Simulation summary

CdAl2Se4 (Fd-3m)
functional: HSE06
calculated energy band gap: 2.4 eV
lab value: CdAl2Se4 (I-4): band gap = 3.08 eV (13 K, optical energy gap)

YTa3S6 (R32)
functional: HSE06
calculated energy band gap: 0.9 eV

RhPdH2 (P4/nmm)
functional: PBEsol
calculated energy band gap: 0.0 eV

CsOsO3N (cesium osmiamate) (C2/m)
functional: r²SCAN
calculated energy band gap: 3.3 eV

Cs2TeI2Cl4 (I4/mmm)
functional: HSE06
calculated energy band gap: 2.2 eV

KI (Cmcm)
functional: G0W0 with spin-orbit coupling
calculated energy band gap: 5.9 eV
lab value: KI (rock salt, Fm-3m): band gap = 6.34 eV (mostly low-temperature values)

TlBeF3 (Cmc21)
functional: HSE06
calculated energy band gap: 5.8 eV

LiAlSnTe4 (I-4)
functional: HSE06
calculated energy band gap: 1.3 eV